First-principles data

Formula & Symmetry & Case & Theory & Atomic volume [Å³ per atom] & expt. \\
\hline
SrCdZn$_2$In & #44 & - & DFT (PBEsol) & 22.9 & - \\
In3P2As & P3m1 & - & DFT (PBEsol) & 26.3 & - \\
Mg2OS & Pmmn & at 6 GPa & DFT (PBEsol) & 13.0 & - \\
KAgZrF6 & P312 & at 10 GPa & DFT (LDA) & 13.5 & - \\
RbScTe2 & R-3m & - & DFT (PBEsol) & 32.8 & - \\
Ag2CdPbSe2Te2 & Fmm2 & - & PET-OMAD-S (machine-learned potential) & 30.8 & - \\
K2AuAgS2 & C2/m & - & DFT (PBEsol) & 30.5 & - \\
Hf$_2$InC MAX phase & - & at 12 GPa & hybrid DFT (HSE06) & 16.4 & - \\
BaCdOSe & #186 & -0.75% biaxial strain in the (0001) plane & r2SCAN+D4 & 25.0 & - \\
SiO$_2$ & #182 & +1.6% uniaxial strain along [0001] & Vashishta (force field) & 15.3 & unstrained SiO2 (P3221): volume 12.56 Å³/atom (diffraction) \\
TiWB & Cmcm & - & hybrid DFT (HSE06) & 12.1 & - \\
MgCdTe2 & Cm & - & r2SCAN0 & 34.1 & - \\